Simulation summary

| crystal | symmetry | case | theory | remark | result | expt. |
|---|---|---|---|---|---|---|
| Zn2NBr | - | sheet, +1% biaxial strain in its plane | DFT (LDA) | without LO-TO splitting | maximum zone-center phonon frequency (no LO-TO splitting) 644 cm⁻¹ | - |
| monoclinic In₂CdSe₂Te₂ | C2 | uniaxially strained by -1.5% along [100] | DFT (LDA) | - | average electron effective mass 0.07 m₀ | - |
| α-KHF2 | I4/mcm | +0.75% uniaxial strain along [110] | DFT-r2SCAN | - | calculated Eg^dir 7.994 eV | - |
| hexagonal W₄NbC₅ | P6̄m2 | - | DFT (LDA) | - | near-Fermi-level density of states (DOS, window half-width ≈ 0.2 eV) 0.262 states/eV per atom | - |
| Ag6SiMoO8 | R3 | - | PET-OMat-S (machine-learned potential) | - | atomic volume 15.9 Å3/atom | - |
| GeF4 | I4/mmm | at 2 GPa | DFT (LDA) | - | calculated bandgap energy 3.76 eV | - |
| tetragonal In₂AsSb | P4mm | Pmm2 starting configuration | DFT-r2SCAN | - | formation energy per atom -0.05 eV/atom | - |
| trigonal W₄SeTe₇ | P3m1 | - | rev-vdW-DF2 | - | formation energy per atom -0.10 eV/atom | - |
| trigonal Cd₂SSe | P3m1 | lattice parameters set to Hg₂SSe values | MACE-MPA-0 (machine-learned potential) | - | compression modulus 38 GPa | - |
| SnGeO₄ | - | sheet | DFT-PBEsol | - | IP 8.47 eV | - |
| hexagonal La2O3 | P-3m1 | +3% uniaxial strain along [11-20], other dimensions held | HSE06@PBE | - | calculated Eg^dir 5.834 eV | La2O3 (C-form, Ia-3): optical gap = 5.6 eV (film, onset of strong absorption, UV absorption edge) |
| monoclinic SnSi₅C₃Ge₃ | Cm | - | LAK | - | calculated bandgap energy 0.00 eV | - |
| bct Sn | I4/mmm | -3.6% uniaxial strain along [100] | DFT-PBEsol | - | atomic volume 26.1 Å3/atom | unstrained Sn (I4/mmm): volume = 29.51 Å³/atom (diffraction) |
| orthorhombic TlAgTe | Pnma | -0.8% (001) biaxial strain | DFT-PBE | doubtful | average electron effective mass 0.19 m₀ | - |
| monoclinic PtIrGeSi | P2₁/m | - | MACE-MPA-0 (machine-learned potential) | - | atomic volume 15.6 Å3/atom | - |
| tetragonal PbMg₂SbBr₃ | P4/mmm | at p = 2 GPa | DFT (LDA) | - | near-Fermi-level density of states (DOS, window half-width ≈ 0.2 eV) 0.136 states/eV per atom | - |